- Ti2CuAg in P4/mmm: DFT-PBE N(E) within ~0.2 eV of EF 1.351 states/eV per atom
- magnesium silicide (Mg2Si) in Fm-3m, -1.6% strain applied along the [111] axis: WC cell volume per atom 20.9 A^3/atom; vs lab value: unstrained Mg2Si (Fm-3m): volume = 21.22 Å³/atom (diffraction)
- w-boron nitride in P63mc, P = 2.5 GPa: GFN1-xTB (tight binding) cell volume per atom 5.9 A^3/atom; vs lab value: BN (F-43m) at ambient pressure: volume = 5.91 Å³/atom (diffraction)
- Hf3TiN4 in Pm-3m: LDA (VWN) N(E) within ~0.2 eV of EF 0.368 states/eV per atom
- MgZnO2 in P3m1, (0001) in-plane biaxial strain of +1%: DFT-PBEsol incompressibility 126 GPa
- Cs2RbI3 in P-3m1: r²SCAN+D3(BJ) calculated electronic band gap 4.43 eV
- H-phase Ti2AlN, (0001) in-plane biaxial strain of -2.4%: DFT-PBEsol cell volume per atom 12.4 A^3/atom
- fluorite-type LuH2 in Fm-3m: DFT-r2SCAN cell volume per atom 10.4 A^3/atom; vs lab value: volume = 10.62 Å³/atom (diffraction)
- AgSb in P3m1: DFT-PBEsol (remark: doubtful) N(E) within ~0.2 eV of EF 0.371 states/eV per atom, mean magnitude of the group velocity on the Fermi surface 9.234 10⁵ m/s
- GaB2N2P in I-4m2: DFT (LDA) incompressibility 225 GPa
- AgNiAl3 in P3m1: DFT-PBEsol room-temperature resistivity 6.3 μΩ cm
- ScAlN2 in R-3m: DFT-PBEsol (remark: without LO-TO splitting) maximum zone-center phonon frequency (no LO-TO splitting) 681 cm⁻¹
- Ru2Ir in P-3m1: DFT-r2SCAN phonon contribution to the basal-plane electrical resistivity at 300 K 7.848 μΩ cm, c-axis resistivity due to electron-phonon scattering at 300 K 12.01 μΩ cm, total EPC strength λ 0.644, electronic mean free path ℓ at 300 K 5.619 nm
- Ti2RuAl in P3m1: DFT-r2SCAN N(E) within ~0.2 eV of EF 0.781 states/eV per atom, mean magnitude of the group velocity on the Fermi surface 2.872 10⁵ m/s, unscreened plasma energy averaged over polarisation directions 3.743 eV, ωp (basal plane) 4.255 eV, unscreened plasma frequency along c 2.410 eV, ⟨ρλ⟩ (orientational average) 11.80 10⁻¹⁶ Ω m²
- rock-salt tantalum monocarbide in Fm-3m, P = 15 GPa: DFT-r2SCAN cell volume per atom 10.7 A^3/atom; vs lab value: TaC (Fm-3m) at ambient pressure: volume = 11.04 Å³/atom (diffraction)
- Cd2PbS3 in I-4m2: DFT (LDA) (remark: doubtful: it includes the strain energy of another functional's geometry) formation enthalpy -0.53 eV atom⁻¹
- HfRuPtSi2 in I-4m2: DFT-PBEsol lowest Γ-point phonon frequency excluding acoustic modes (imaginary reported as negative) 83.76 cm⁻¹, phonon contribution to the basal-plane electrical resistivity at 300 K 29.38 μΩ cm, c-axis resistivity due to electron-phonon scattering at 300 K 14.34 μΩ cm, total EPC strength λ 0.458, electronic mean free path ℓ at 300 K 6.463 nm
- gallium(III) arsenide (GaAs), -1.5% strain applied along the [110] axis: WC E_strained − E_unstrained 1.812 meV per atom, tension-positive uniaxial stress -1.690 GPa
- SnSi3 in P3m1, (0001) in-plane biaxial strain of -2%: DFT-r2SCAN E_strained − E_unstrained 11.30 meV per atom, half-trace of the in-plane stress tensor (compression negative) -3.998 GPa
- cubic CsGeBr3 in Pm-3m, on the lattice of CsCdBr3: DFT-PBEsol harmonic average of the effective mass of holes over crystal directions 0.038 m0
- zinc-blende cadmium sulphide in F-43m: PBE+D3(BJ) calculated electronic band gap 1.05 eV; vs lab value: band gap = 2.41 eV (cubic)
- hexagonal sodium antimonide in P63/mmc, (0001) in-plane biaxial strain of +1%: PBE0@PBE calculated smallest direct gap 1.563 eV; vs lab value: unstrained Na3Sb (α, P63/mmc): band gap = 1.1 eV
- InBPSb in R3m, +1.5% biaxial strain in the (0001) plane: PET-OMat-S (machine-learned potential) E_strained − E_unstrained 4.520 meV per atom, half-trace of the in-plane stress tensor (compression negative) 2.078 GPa
- Y2ScAlN4 in R-3m: PET-OMAD-S (machine-learned potential) GH 107.1 GPa, Hill-averaged Young's modulus 269.2 GPa, elastic modulus C11 323.9 GPa, elastic modulus C12 122.3 GPa, elastic modulus C13 96.50 GPa, elastic modulus C33 379.9 GPa